With DFT (r2SCAN), we obtain for orthorhombic Sc4Te3 (space group Cmmm, orthorhombic) a G of 31 GPa and an elastic modulus (E) of 78 GPa.
With DFT (r2SCAN), we obtain for Mn2B3 (space group Cmcm) a G of 161 GPa and an elastic modulus (E) of 367 GPa.
With r2SCAN+rVV10, we obtain for CrZrTe4 (space group P2/m) an E_f of -0.68 eV atom⁻¹.
Calculations on CaSc2Te4 (space group R-3m) with DFT (r2SCAN) yield a magnetic moment of 0.00 μB per atom.
Calculations on monoclinic Sr7Ca2Mn3V2O20 (space group C2/m, monoclinic) with r2SCAN+U yield a ρ of 4.54 g/cm³ and an energy relative to competing phases of 20 meV per atom.
With r2SCAN+rVV10, we obtain for Ge2SiSe6 (space group C2/c) a G of 17 GPa and an elastic modulus (E) of 42 GPa.
With DFT (r2SCAN), we obtain for melilite-type Sr2CuSi2O7 a G of 44 GPa and an elastic modulus (E) of 114 GPa.
When La7Ni3 (P63mc) is measured, the volume is 28.83 Å³/atom (diffraction). Calculations on hexagonal La7Ni3 (space group P6_3mc, hexagonal) with DFT (r2SCAN) yield a V/N of 28.6 Å³ per atom.